First-principles data

compound, space group, system, theory, remark, result, experimental value
ruthenium oxide (Ru2O5), C2/m, "(001) slab, 9.7 Å film", BEEF-vdW, -, N(E) within ~0.2 eV of EF 0.671 states/eV per atom, -
copper zinc iodide (Cu2ZnI4), I-42m, -, GFN1-xTB (tight binding), -, calculated maximum bandgap in the neighbourhood of the Fermi energy 2.883 eV; calculated gap between the highest occupied and lowest unoccupied levels 2.883 eV, "Cu2ZnI4 (I-42m): band gap = 3.1 eV (film, optical absorption)"
lead zinc sulfide (PbZn3S4), P-43m, "aluminum on the zinc site, 1 in 12", LDA, doubtful: it includes the strain energy of another functional's geometry, substitution energy E_sub 0.35 eV, -
uranium manganese phosphide (UMn4P2), P4_2/mnm, "(001) slab, 5.4 Å film", PBEsol+SOC, doubtful, surface energy per unit area 2.83 J/m2, -
diamond cubic Si, Fd-3m, "Mo substituting for Si, 1 in 54", r²SCAN, -, substitution energy E_sub 2.86 eV, -
intermetallic MnFeAl2, Fm-3m, "neutral iron antisite on the aluminum site, 32-atom cell, from the pure elements", HSE06, doubtful: it includes the strain energy of another functional's geometry, E_f -0.49 eV, -
(10-10)-oriented intermetallic MnNiSn surface, P6_3/mmc, 11.2 Å film, r²SCAN, -, net magnetization 1.38 μ_B/atom, -
Pt4NiAg, P4/mmm, "(101) surface, 8.0 Å film", HSE06, -, E_vac − EF 4.88 eV, -
AuCu3Sn2Bi2, P3m1, -, HSE06, -, calculated band-gap energy 0.00 eV, -
intermetallic Ni5Cu6, C2/m, -, r2SCAN+rVV10, -, N(E) within ~0.4 eV of EF 1.122 states/eV per atom, -
Eu2NiCuAl4, Pm, -, HSE06, -, N(E) within ~0.4 eV of EF 0.392 states/eV per atom; spin polarization around the Fermi energy 8.37 %; highest spin magnetic moment among all atomic sites 6.958 μB, -
TaN, P-62m, "Ni substituting for Ta (6-fold site), 1 in 18", HSE06, -, substitution energy E_sub 3.78 eV, -
MgCd3Sn2O8, Pm, -, r²SCAN, doubtful, directionally averaged hole effective mass (harmonic mean) 2.641 m0, -
(001)-oriented intermetallic MnAu2Sn6 surface, Immm, 14.3 Å film, r²SCAN, doubtful, N(E) within ~0.2 eV of EF 0.447 states/eV per atom, -
intermetallic V2Mo7, P-3m1, "neutral molybdenum antisite on the vanadium site, 36-atom cell, Mo-rich", PET-OMat-S (machine-learned potential), -, E_f -0.05 eV, -
CaRuO4, I41/amd, "Mg substituting for Ca, 1 in 6", PBEsol+DMFT, -, highest long-lived on-site d-electron moment in the paramagnetic (PM) phase 1.282 μB; highest instantaneous on-site magnetic moment of the d electrons 1.958 μB, -
intermetallic Zr2CoNi, P2_1/m, "aluminum on the cobalt site, 25% Al", PBEsol, -, N(E) within ~0.4 eV of EF 0.816 states/eV per atom, -
Ta2Sn, I4/mmm, "Pb substituting for Ta, 1 in 18", r²SCAN, -, a 3.562 Å; length of lattice vector c 9.126 Å; average of the 14 shortest interatomic distances from the doping site 3.170 Å; ΔV_atom/V_atom 1.765 %, -
NbSe2I2, C2/m, -, HSE06+D3, -, calculated band-gap energy 1.83 eV, -
MgZnS2, I-42d, "(110) surface, 9.8 Å film", r²SCAN, -, calculated min. direct gap 3.473 eV, -
(001)-oriented K2Rb2OBr2 surface, I4/mmm, 8.6 Å film, HSE06, -, CBM depth below vacuum 1.07 eV, -
SrAgZn2In, Imm2, "(100) surface, 4.3 Å film", r²SCAN, -, N(E) within ~0.2 eV of EF 0.638 states/eV per atom, -
La2Cu2O5, Pbam, "Y substituting for La, 1 in 8", r2SCAN+SOC, -, substitution energy E_sub 0.15 eV, -
(110)-oriented intermetallic Sr5AgZn4 surface, P4/mmm, 10.7 Å film, PBEsol, -, E_vac − EF 2.70 eV, -